First-principles data

DFT (PBE) predicts that B2 NiGa [Pm-3m] has an electronic DOS in a window of about ±0.2 eV centered on the Fermi energy of 0.445 states/eV per atom, a ⟨vF⟩ of 6.855 10⁵ m/s, a shear modulus (VRH average) of 42.26 GPa, a Young's modulus E in the Hill approximation of 116.0 GPa, an elastic stiffness c11 of 172.9 GPa and an elastic stiffness c12 of 142.1 GPa.

DFT (PBE) gives a 2D slab of ordered Cd0.5Zn0.5Cl2 (+2% equibiaxial in-plane strain) a valence band maximum below the vacuum level of 7.98 eV.

HSE06@PBE gives monoclinic ordered WSSe0.75Te0.25 [Pm] a calculated min. direct gap of 1.649 eV.

PBE+D3(BJ) predicts that trigonal ordered InSe0.5S0.5 [P-3m1] ((0001) plane strained biaxially by -4.5%, remaining dimensions unchanged) has an average nearest-neighbor distance ⟨dNN⟩ of 2.554 Å, a d_min(Se–first shell) of 2.603 Å and a distance from Se to its farthest first-shell neighbor of 2.603 Å.

PBE+D3(BJ) predicts that hexagonal SnO2 (tin oxide) [P6_3/mmc] has a calculated band gap Eg of 1.60 eV. Measurements on SnO2 (P42/mnm) find a band gap of 3.6 eV (300 K, optical).

GFN1-xTB (tight binding) gives Ge2Si [P3m1] (+1.5% uniaxial strain along [11-20]) a strain energy of 1.616 meV per atom and a uniaxial stress (+ tensile, − compressive) of 1.439 GPa.

EAM (force field) predicts that L12 Au3Pd [Pm-3m] (-3% [001] uniaxial strain) has a strain energy of 2.389 meV per atom and a uniaxial stress (+ tensile, − compressive) of -1.478 GPa.

HSE06 hybrid DFT gives monoclinic GaIMnSe2 [P2/m] a calculated band gap Eg of 1.22 eV.

DFT (PBEsol) predicts that rhombohedral AgFeO2 (silver iron oxide) [R-3m] (uniaxially strained by +4.5% along [1-100], zero transverse strain) has an average nearest-neighbor distance ⟨dNN⟩ of 1.984 Å, a d_min(Ag–first shell) of 2.164 Å and a distance from Ag to its farthest first-shell neighbor of 2.164 Å.

DFT (PBE) predicts that ferroelectric LiNbO3 has a length of lattice vector a of 5.190 Å, a lattice constant c of 14.02 Å, a mass per unit volume of 4.506 g/cm3, an average nearest-neighbor distance ⟨dNN⟩ of 1.924 Å, a d_min(Li–first shell) of 2.084 Å and a distance from Li to its farthest first-shell neighbor of 2.266 Å. As measured, it has a = 5.148, c = 13.848 Å (powder XRD) and a density of 4.64 g/cm³ (trigonal 3m, single crystal).

AM05 predicts that RuNiGe2 [P4/mmm] has an electronic DOS in a window of about ±0.2 eV centered on the Fermi energy of 0.501 states/eV per atom and a ⟨vF⟩ of 4.270 10⁵ m/s.

rSCAN gives trigonal CNNbTa [P3m1] an electronic DOS in a window of about ±0.2 eV centered on the Fermi energy of 0.508 states/eV per atom and a ⟨vF⟩ of 3.774 10⁵ m/s.

DFT-LDA predicts that tetragonal Mn6IrNiN2 (manganese iridium nickel nitride) [P4/mmm] (pressurized to 10 GPa) has a volume change of -2.759 %.

PET-OMat-S (machine-learned potential) gives RuO2 [Pa-3] a volume per atom of 9.7 Å^3/atom. In the lab, RuO2 (P42/mnm) shows a volume of 10.46 Å³/atom (diffraction).

r²SCAN+D3(BJ)-ATM gives Ta2SbAsS10 [Pm] (at 10 GPa) an electronic DOS in a window of about ±0.4 eV centered on the Fermi energy of 0.259 states/eV per atom.

DFT-LDA gives 3R-GaSe a shear modulus (VRH average) of 19.20 GPa and a Young's modulus E in the Hill approximation of 47.86 GPa.

MACE-MPA-0 (machine-learned potential) gives NaVSe2 [R-3m] a ΔHf of -0.87 eV per atom.

DFT (PBEsol) gives tetragonal intermetallic TiCo2Al [P4/mmm] a mass per unit volume of 6.685 g/cm3, an average nearest-neighbor distance ⟨dNN⟩ of 2.494 Å, a length of lattice vector a of 2.922 Å, a lattice constant c of 5.606 Å and a mean Ti-site bond distance (CN = 12) of 2.615 Å.

r2SCAN meta-GGA gives V2CSi [R-3m] a volume per atom of 11.4 Å^3/atom.

rSCAN predicts that trigonal CdGeN2 [P3m1] has a calculated band gap Eg of 0.00 eV.

rVV10 predicts that hexagonal B3N2Sb [P6_3/mmc] (remark: doubtful) has a lattice constant c of 20.15 Å.

DFT (PBE) gives tetragonal Ba2HfS4 (barium hafnium sulfide) [I4/mmm] (biaxial ε∥ = -0.75%, (100) plane) a lattice constant c of 15.66 Å, a mass per unit volume of 5.023 g/cm3, an average nearest-neighbor distance ⟨dNN⟩ of 2.662 Å, a distance from Ba to its farthest first-shell neighbor of 3.519 Å and a strain component in the direction normal to (100) of 0.344 %. As measured, unstrained Ba2HfS4 (I4/mmm) has a = 4.834, c = 15.842 Å (powder X-ray diffraction).

DFT-LDA gives In4Sb3P [P-43m] (-1.5% uniaxial strain along [110]) (remark: without LO-TO splitting) an ω_max(Γ) of 286 1/cm.

DFT (PBE) gives hexagonal LiInO2 (lithium indium oxide) [P-6m2] (remark: doubtful) a static dielectric constant κ of 12.9.

DFT (PBEsol) predicts that β-Co has a net spin moment of 1.63 μB/atom. As measured, Co (Fm-3m) has a saturation moment per atom of 1.7 μB (fcc, bulk phase value).

GLLB-SC gives Al2O4Zn spinel ((001) plane strained biaxially by +3%, remaining dimensions unchanged) an electron effective mass of 0.37 mₑ.

DFT (PBEsol) predicts that trigonal InGa2N3 (indium gallium nitride) [P3m1] (biaxial ε∥ = -1%, (0001) plane) has a strain energy of 3.103 meV per atom and an average in-plane stress (tensile positive) of -3.467 GPa.

PW91 predicts that a 2D slab of GeInSbTe4 has an electronic DOS in a window of about ±0.2 eV centered on the Fermi energy of 0.367 states/eV per atom.

r2SCAN meta-GGA gives hexagonal ordered AlSe0.5S0.5 [P-6m2] (at the lattice parameters of Ga2SeS) a calculated band gap Eg of 1.41 eV.

DFT (PBEsol) gives crednerite (CuMnO2) (under +1.8% shear between [001] and [010]) (remark: not the ground state) an average nearest-neighbor distance ⟨dNN⟩ of 1.848 Å, a d_min(O–first shell) of 1.822 Å and a distance from O to its farthest first-shell neighbor of 1.934 Å.

DFT (PBE) gives cubic Cs2InAuBr6 (cesium indium gold bromide) [Fm-3m] a volume per atom of 34.5 Å^3/atom.

DFT (PBEsol) gives SrVO2Se [P4/mmm] (on the lattice of SrNbO2Se) an electronic DOS in a window of about ±0.2 eV centered on the Fermi energy of 0.422 states/eV per atom.